First-principles data

Task: estimate the HSE06+D3 result for L21 Ni2HfGa.
Answer: lattice constant a 5.955 Å
When Ni2HfGa (Fm-3m) is measured, a = 6.045 Å (diffraction).